Computed values

Calculations on hafnium titanium niobium nitride (Hf$_{2}$TiNbN$_{4}$) [Pmn2$_{1}$] ((001) plane strained biaxially by -1%) with PBE yield an a-axis lattice constant of 3.032 angstrom, a lattice parameter b of 10.71 angstrom, a length of lattice vector c of 5.324 angstrom, a mass per unit volume of 10.64 g/cm^3, a nearest-neighbor distance averaged over all atoms of 2.185 angstrom and a shortest Ti nearest-neighbour distance of 2.160 angstrom.
With PBE, we obtain for the Al-Cu compound AlCu [Pmmn] ((010) plane strained biaxially by +2.4%) an a-axis lattice constant of 2.945 angstrom, a lattice parameter b of 3.589 angstrom, a length of lattice vector c of 5.298 angstrom, a mass per unit volume of 5.369 g/cm^3, a nearest-neighbor distance averaged over all atoms of 2.582 angstrom and a shortest Al nearest-neighbour distance of 2.582 angstrom. As measured, unstrained AlCu (η, C2/m) has a density of 5.31 g/cm³.
With r2SCAN, we obtain for C54 RuAl$_{2}$ (under uniaxial strain of +2% in the [100] direction) an a-axis lattice constant of 4.798 angstrom, a lattice parameter b of 7.954 angstrom, a length of lattice vector c of 8.740 angstrom, a mass per unit volume of 6.175 g/cm^3, a nearest-neighbor distance averaged over all atoms of 2.568 angstrom and a shortest Ru nearest-neighbour distance of 2.568 angstrom. Experimentally, RuAl2 (orthorhombic TiSi2 type, Fddd) has a = 8.011, b = 4.716, c = 8.788 Å (ceramic, powder XRD, on the paper's own axes). Experimentally, unstrained RuAl2 (Fddd) has a density of 6.206 g/cm³ (X-ray).
With PBE, we obtain for indium telluride (InTe) [Fm$\bar{3}$m] an a-axis lattice constant of 6.287 angstrom, a mass per unit volume of 6.480 g/cm^3, a nearest-neighbor distance averaged over all atoms of 3.143 angstrom, a shortest In nearest-neighbour distance of 3.143 angstrom and a maximum distance from In to its first-shell neighbors of 3.143 angstrom. As measured, it has a = 6.177 Å (298 K). As measured, InTe (tetragonal, I4/mcm) has a density of 6.29 g/cm³.
With PBE, we obtain for Ta2N2PCl [Pc] (+1% biaxial strain in the (010) plane) an a-axis lattice constant of 6.071 angstrom, a lattice parameter b of 5.304 angstrom, a length of lattice vector c of 5.619 angstrom, a mass per unit volume of 8.568 g/cm^3, a nearest-neighbor distance averaged over all atoms of 2.227 angstrom and a shortest P nearest-neighbour distance of 2.535 angstrom.
Calculations on Mo$_{2}$S$_{3}$Se [Cm] with PBE+D3(BJ) yield an a-axis lattice constant of 12.30 angstrom, a lattice parameter b of 3.184 angstrom, a length of lattice vector c of 5.510 angstrom, a mass per unit volume of 5.713 g/cm^3, a nearest-neighbor distance averaged over all atoms of 2.418 angstrom and a ∠(a, c) of the conventional cell of 98.45 degrees.
Calculations on tungsten molybdenum nitride (WMo$_{3}$N$_{4}$) [Fmm2] (under uniaxial strain of -0.8% in the [010] direction) with PBEsol yield an a-axis lattice constant of 5.689 angstrom, a lattice parameter b of 5.647 angstrom, a length of lattice vector c of 9.884 angstrom, a mass per unit volume of 11.04 g/cm^3, a nearest-neighbor distance averaged over all atoms of 2.154 angstrom and a shortest Mo nearest-neighbour distance of 2.147 angstrom.
Calculations on palladium platinum telluride (PdPt$_{3}$Te$_{4}$) [Cm] ((010) plane strained biaxially by -1%) with PBE+D3(BJ) yield an a-axis lattice constant of 13.08 angstrom, a lattice parameter b of 4.017 angstrom, a length of lattice vector c of 6.801 angstrom, a mass per unit volume of 11.35 g/cm^3, a nearest-neighbor distance averaged over all atoms of 2.600 angstrom and a shortest Pd nearest-neighbour distance of 2.606 angstrom.